Computed values

formula	symmetry	system	method	result	lab value
monoclinic AcAlCaHfO6	Pc	-	r2SCAN	magnetization M 0.00 Bohr magnetons per atom	-
tetragonal InO4P	I4_1/a	-	r2SCAN	V/N 10.2 A^3/atom	InO4P (Cmcm): volume = 11.75 Å³/atom (diffraction)
monoclinic Cu2HfO4Sr	P2/c	-	the study of doping limits (r2SCAN, against HSE06's band edges)	VBM-referenced Fermi energy at the hole-doping limit -0.27 eV; CBM energy minus n-type Fermi-level pinning energy 1.93 eV	-
monoclinic As7Ba7Cu4KO32S	Pm	-	r2SCAN+U	crystal density 4.33 g/cm³; decomposition energy ΔE_d (compound minus competing phases) 18 meV atom⁻¹	-
monoclinic Rb2S4SeThZn2	C2/m	-	r2SCAN	V/N 28.0 A^3/atom	-
Hf6W3Mo2Re6Zn	C2	-	r2SCAN	V/N 17.4 A^3/atom	-
ZnZrO3	R-3	(0001) surface, slab: large	r2SCAN	fluorine adsorption energy E_ads using this trial's XC functional 2.11 eV	-
LaMoN3	C2/c	neutral N vacancy	r2SCAN	total magnetic moment change ΔM upon vacancy formation 1 Bohr magnetons	-
orthorhombic B3CoKO6	C222_1	-	r2SCAN	crystal density 2.35 g/cm³; decomposition energy ΔE_d (compound minus competing phases) 103 meV atom⁻¹; atomisation energy per atom 5.98 eV per atom	-
tetragonal Cd3Mg3Se4Te2	P-4m2	-	r2SCAN+rVV10	V/N 29.5 A^3/atom	-
Mg2Al2Te2SeS2	P-3m1	-	r2SCAN+rVV10	formation energy per atom -1.13 eV per atom	-
monoclinic Ag2As3O12TlZn2	C2/c	(110) face	r2SCAN	surface energy σ 0.62 J m⁻²	-